r2SCAN+D3(BJ) run on GeSnS3Te in P3m1, -1.5% biaxial strain in the (0001) plane, other dimensions held finished: frequency of the lowest Γ-point optical mode (negative values denote imaginary frequencies) = 27.05 1/cm
PET-OMat-S (machine-learned potential) run on cubic RhSnZr6 in Pm-3 finished: cell volume per atom = 21.2 Å³ per atom
DFT-PBEsol run on trigonal CaInP in P3m1 finished: ΔEf = -0.67 eV atom⁻¹
DFT-HSE06 run on tetragonal AlInTe4Zn in I-4 finished: theoretical band gap = 1.92 eV
HSE12+SOC run on NbZrN in P4/nmm finished: density of states N(E) averaged over approximately EF ± 0.2 eV = 0.425 states/eV per atom
SevenNet-0 (machine-learned potential) run on hexagonal Hf4InN2Zn in P-6m2 finished: Voigt–Reuss–Hill shear modulus = 51.30 GPa, Young's modulus (Voigt–Reuss–Hill average) = 137.2 GPa, C11 = 225.0 GPa, C12 = 99.36 GPa, C13 = 110.8 GPa, C33 = 179.3 GPa
r2SCAN+D3(BJ)-ATM run on orthorhombic AgSSeY in Cmm2, +2.25% uniaxial strain along [010] (remark: doubtful) finished: static relative permittivity = 17.8
BEEF-vdW run on AuS2Cl in C2221, on the lattice of AuS2Br finished: frequency of the lowest Γ-point optical mode (negative values denote imaginary frequencies) = 37.81 1/cm
r2SCAN+SOC run on orthorhombic Ge in Cmcm finished: theoretical band gap = 0.00 eV
DFT-r2SCAN run on tetragonal CuIrMg4 in P4/mmm finished: basal-plane resistivity due to electron-phonon scattering at 300 K = 6.603 μΩ cm, c-axis ρe-ph at 300 K = 6.731 μΩ cm, e-ph coupling constant = 0.207, electronic mean free path ℓ at 300 K = 22.58 nm
DFT-PBEsol run on RbLi2SbBr6 in R-3, -1.6% biaxial strain in the (0001) plane finished: frequency of the lowest Γ-point optical mode (negative values denote imaginary frequencies) = 39.41 1/cm
PET-MAD-S 1.6+D3(BJ) (machine-learned potential) run on monoclinic PoSe4Te in P2/m, +1.8% shear strain between [100] and [010] finished: E_strain = 0.645 meV per atom, shear stress σs = 0.396 GPa
vdW-DF-cx run on orthorhombic MnNbTa in Imma finished: ΔEf = 0.00 eV atom⁻¹
DFT-HSE06 run on SrPt2GeAl in I-4m2 finished: density of states N(E) averaged over approximately EF ± 0.2 eV = 0.412 states/eV per atom, Voigt–Reuss–Hill shear modulus = 27.11 GPa, Young's modulus (Voigt–Reuss–Hill average) = 74.35 GPa, C11 = 131.2 GPa, C12 = 65.86 GPa, C13 = 85.77 GPa
DFT-HSE06 run on cubic CuTe4Zn3 in P-43m finished: theoretical band gap = 0.00 eV
DFT-PBEsol run on cubic N3Sc4 in Pm-3m finished: ΔEf = -1.74 eV atom⁻¹
DFT-PBEsol run on tetragonal SbScSr in P4/nmm finished: ΔEf = -0.82 eV atom⁻¹
DFT-r2SCAN run on monoclinic BeMg3SeTe3 in Cm finished: cell volume per atom = 28.9 Å³ per atom
DFT-HSE06 run on tetragonal LaNbO8Zr2 in I-4 finished: cell volume per atom = 12.4 Å³ per atom
sX-LDA run on tetragonal AlBa2ClO3 in P4/nmm finished: theoretical band gap = 4.43 eV
MACE-MPA-0 (machine-learned potential) run on tetragonal AuPt2Zn3 in P4/mmm, at 4.5 GPa finished: frequency of the lowest Γ-point optical mode (negative values denote imaginary frequencies) = 50.66 1/cm
AM05 run on orthorhombic CuLiZn2 in Immm finished: density of states N(E) averaged over approximately EF ± 0.4 eV = 0.246 states/eV per atom
DFT-r2SCAN run on trigonal Ba2H2S in P-3m1, at 8 GPa (remark: without LO-TO splitting) finished: highest optical phonon frequency at Γ = 883 1/cm
G0W0+BSE run on monoclinic Ba2LaO6Ta in C2/m, -3% biaxial strain in the (001) plane, other dimensions held finished: refractive index n at 589 nm with electron-hole interaction = 2.158
DFT-r2SCAN run on MgSb4O8 in P-1, on the lattice of MgBi4O8 finished: frequency of the lowest Γ-point optical mode (negative values denote imaginary frequencies) = -181.9 1/cm
DFT-PBEsol run on orthorhombic Cd3Te5Zn2 in Imm2 finished: cell volume per atom = 31.5 Å³ per atom
rVV10 run on Ta2Re2S7Se in P3m1 finished: magnetic moment = 0.06 μ_B/atom
SevenNet-0 (machine-learned potential) run on tetragonal Cu4Fe3Ga in P4/mmm finished: cell volume per atom = 12.0 Å³ per atom
DFT-PBEsol run on tetragonal Al3Ga2Zr in P-4m2 finished: ΔEf = -0.28 eV atom⁻¹
DFT-PBEsol run on zinc-blende AsGa in F-43m finished: cell volume per atom = 22.7 Å³ per atom [experiment: volume = 22.59 Å³/atom (diffraction)]
DFT-HSE06 run on tetragonal As4CdSn2Zn in I-4, at 1.5 GPa finished: theoretical minimum vertical band gap = 0.572 eV
DFT-r2SCAN run on monoclinic GeMg4SSe4 in Cm finished: average electron effective mass = 0.15 m0